We ran SevenNet-0 (machine-learned potential) on Fe4HfSi3 (#123) (remark: without LO-TO splitting) and found that its ω_max(Γ) is 378 cm⁻¹.
When Nb5Pb (#65) is calculated with r2SCAN (remark: without LO-TO splitting), the ω_max(Γ) is 233 cm⁻¹.
We ran PBEsol on dipotassium ditelluride (#55) (with the lattice vectors of RbTe) (remark: without LO-TO splitting) and found that its ω_max(Γ) is 148 cm⁻¹.
We ran PBEsol on Ca2MgNP (P4/mmm) (remark: without LO-TO splitting) and found that its ω_max(Γ) is 586 cm⁻¹.
When WRuCoNi (Pmmm) (+2% biaxial strain in the (001) plane) is calculated with PBEsol (remark: without LO-TO splitting), the ω_max(Γ) is 262 cm⁻¹.
Experimentally, ZnO (P63mc) has a highest zone-centre phonon of 552 cm⁻¹ (the silent B1 mode, at 10 K, by inelastic neutron scattering, on a single crystal). We ran PBEsol on zincblende zinc oxide ([001] axis strained uniaxially by -2.4%) (remark: without LO-TO splitting) and found that its ω_max(Γ) is 392 cm⁻¹.
We ran PBEsol on In (Cmcm) (remark: without LO-TO splitting) and found that its ω_max(Γ) is 122 cm⁻¹.
When WSi2 (I4/mmm) is measured, the highest zone-centre phonon is 450 cm⁻¹ (film, Raman scattering). We ran PBEsol on C40 tungsten disilicide ([1-100] axis strained uniaxially by -0.5%) (remark: without LO-TO splitting) and found that its ω_max(Γ) is 421 cm⁻¹.
When SbTe5 (#10) is calculated with HSEsol (remark: without LO-TO splitting), the ω_max(Γ) is 153 cm⁻¹.
We ran r2SCAN on InGa3Al3N7 (#160) (remark: without LO-TO splitting) and found that its ω_max(Γ) is 842 cm⁻¹.
We ran PBEsol on Cu2CdO4 (#141) (remark: without LO-TO splitting) and found that its ω_max(Γ) is 653 cm⁻¹.
We ran LDA on CsMgSb (#129) (remark: without LO-TO splitting) and found that its ω_max(Γ) is 266 cm⁻¹.
When famatinite-type In3GaAs4 is calculated with PBEsol (remark: without LO-TO splitting), the ω_max(Γ) is 243 cm⁻¹.
We ran r2SCAN on Ba4Ge3O10 (#139) (remark: without LO-TO splitting) and found that its ω_max(Γ) is 599 cm⁻¹.
When LiC2S2 (#12) is calculated with PBEsol (remark: without LO-TO splitting), the ω_max(Γ) is 1477 cm⁻¹.
When Rh4NiIrAl6 (#139) is calculated with r2SCAN (remark: without LO-TO splitting), the ω_max(Γ) is 387 cm⁻¹.